DFT results

We ran DFT-r2SCAN on BaCuGe2 (space group R-3m, no. 166) and found that its mean Fermi velocity ⟨vF⟩ is 6.617 10⁵ m/s, its Drude plasma energy ħω_p averaged over directions is 4.137 eV, its ħω_p,ab is 4.452 eV, its Drude plasma energy ħω_p along the c axis is 3.421 eV, its directionally averaged resistivity–mean free path product is 21.39 10⁻¹⁶ Ω m² and its basal-plane ρλ is 19.21 10⁻¹⁶ Ω m².
When Ir2RhTa (space group P4/mmm, no. 123) is calculated with DFT-r2SCAN, the room-temperature resistivity is 8 uOhm cm.
We ran MVS on I4InNaRb2 (space group P2/m, no. 10) and found that its conduction-band effective mass is 0.58 mₑ.
We ran PET-OMat-S (machine-learned potential) on CdHg2Te4Zn (space group P-4m2, no. 115) and found that its Hill-averaged shear modulus GH is 15.57 GPa, its E_Hill is 40.66 GPa, its elastic modulus C11 is 60.10 GPa, its elastic modulus C12 is 15.54 GPa, its elastic modulus C13 is 28.92 GPa and its elastic modulus C33 is 46.73 GPa.
When Cd3MnSe4 (space group P-42m, no. 111) is calculated with N12, the magnetic moment is 0.0 μ_B/atom.
We ran DFT-r2SCAN on BaSrIn2N2 (space group Imma) and found that its lowest ω_opt(Γ) (< 0 if imaginary) is 55.80 cm^-1.
We ran WC on Ba2CaS4Sr (space group P2/m, no. 10) (+2.25% uniaxial strain along [100]) and found that its theoretical Eg^dir is 2.013 eV.
When C4HfSi2Ti (space group P3m1, no. 156) is calculated with MS0, the conduction-band effective mass is 0.64 mₑ.
When AgLiS (space group Pmn21, no. 31) is calculated with vdW-DF-C09, the mean atomic volume is 18 Å3/atom.
We ran DFT-r2SCAN on Al2BP3 (space group P3m1, no. 156) (at 1.5 GPa) and found that its lowest ω_opt(Γ) (< 0 if imaginary) is 98.54 cm^-1, its average lattice thermal conductivity at 300 K is 34.56 W/m-K, its κL (⊥ c, 300 K) is 33.80 W/m-K, its lattice thermal conductivity parallel to c (300 K) is 36.10 W/m-K and its mean phonon thermal conductivity κph at 300 K, excluding phonon-isotope scattering is 34.72 W/m-K.
We ran HSE06+D3 on Br3Cl2ISc2 (space group P1, no. 1) and found that its largest normal-mode wavenumber at the simulation cell's Brillouin-zone center is 325.4 cm^-1 and its ΔH_mix relative to ScClI2 (C2/m) and ScClBr2 (C2/m) is 3.486 meV atom⁻¹.
We ran DFT-PBEsol on Al4HfTa2 (space group I4/mmm, no. 139) (remark: doubtful: the average over energy may be far from the value at the Fermi level itself, and can even change the other way) and found that its electronic DOS in a window of about ±0.2 eV centered on the Fermi energy is 0.326 states/eV per atom.
When Ta3VW2 (space group P4/mmm, no. 123) is calculated with DFT-r2SCAN, the mean atomic volume is 16 Å3/atom.
When ordered Hf0.25Zr0.75Br2 (space group R3m, no. 160) is calculated with rVV10, the lowest ω_opt(Γ) (< 0 if imaginary) is 88.13 cm^-1.
When MoRuNi2 (space group I-4m2) is calculated with DFT-PBEsol, the elastic modulus C13 is 226.4 GPa, the elastic modulus C33 is 410.7 GPa, the elastic modulus C44 is 140.2 GPa, the Drude plasma energy ħω_p averaged over directions is 4.340 eV, the ħω_p,ab is 4.268 eV and the Drude plasma energy ħω_p along the c axis is 4.480 eV.
We ran DFT-r2SCAN on BaCdF4 (space group Cmc21, no. 36) and found that its mean atomic volume is 17 Å3/atom.
We ran WC on Rb3Sc2AlSb3H3 (space group R3) and found that its formation energy from the elements is -0.4 eV atom⁻¹.
We ran MACE-MPA-0 (machine-learned potential) on Nb3CuAu2Zn6 (space group Cmmm) and found that its bulk modulus B is 135 GPa.
When Al2RuW (space group I4/mmm, no. 139) is calculated with DFT-r2SCAN, the mean atomic volume is 15 Å3/atom.
We ran DFT-r2SCAN on ordered In0.75Al0.25As (space group R3m, no. 160) (+1.6% uniaxial strain along [11-20]) (remark: without LO-TO splitting) and found that its highest-frequency Γ mode without LO–TO splitting is 357 cm^-1.
We ran DFT-HSE06 on PdCuAsO (space group P4/nmm) and found that its electronic DOS in a window of about ±0.2 eV centered on the Fermi energy is 0.537 states/eV per atom.
When Nb5Pb (space group Cmmm, no. 65) is calculated with PBEsol+DMFT, the largest long-lived d-shell local moment in the paramagnetic state is 0.146 μB, the maximum short-time (τ = 0) d-shell moment is 1.751 μB and the mass enhancement m*/m is 1.112.
We ran DFT-PBEsol on Na3Ir3SeS5 (space group Cm) and found that its theoretical Eg is 0.9 eV.
We ran mBEEF on AlNbO4 (space group Cmmm) and found that its formation energy from the elements is -3.0 eV atom⁻¹.
We ran DFT (LDA) on Ca4GeSe5 (space group I4, no. 79) and found that its mean atomic volume is 24 Å3/atom.
We ran DFT-r2SCAN on Al3Ga2InSb6 (space group P3m1, no. 156) (+1% biaxial strain in the (11-20) plane) and found that its a is 4.429 Å, its lattice parameter c is 21.79 Å, its density is 4.819 g/cc, its nearest-neighbor distance averaged over all atoms is 2.692 Å, its smallest first-neighbour distance of gallium is 2.677 Å and its longest Ga–neighbour distance in the first coordination sphere is 2.706 Å.
We ran DD-PBE0 on yttrium(III) selenide (space group C2/m, no. 12) and found that its theoretical Eg is 2.2 eV.
We ran DD-PBE0+SOC on Au2CdS4Si (space group Pmn21, no. 31) and found that its theoretical Eg^dir is 2.656 eV.
We ran PBEsol+SOC on Al6Co4MoW (space group I4/mmm, no. 139) and found that its magnetic moment is 0.0 μ_B/atom.
When Ag2TeBr4I2 (space group I4/m) (on the lattice of K2TeBr4I2) is calculated with DFT-HSE06, the theoretical Eg is 2.1 eV.
When lithium peroxide (space group C2/m, no. 12) (at 1.5 GPa) is calculated with DD-r2SCANH, the theoretical Eg^dir is 7.363 eV. In the lab, LiO (P63/mmc) at ambient pressure shows an optical gap of 3.0 eV (powder, 295 K, UV/Vis diffuse reflectance).
We ran DFT-r2SCAN on AsGa2InSb2 (space group Imm2, no. 44) (+4.5% uniaxial strain along [001]) and found that its mean atomic volume is 29 Å3/atom.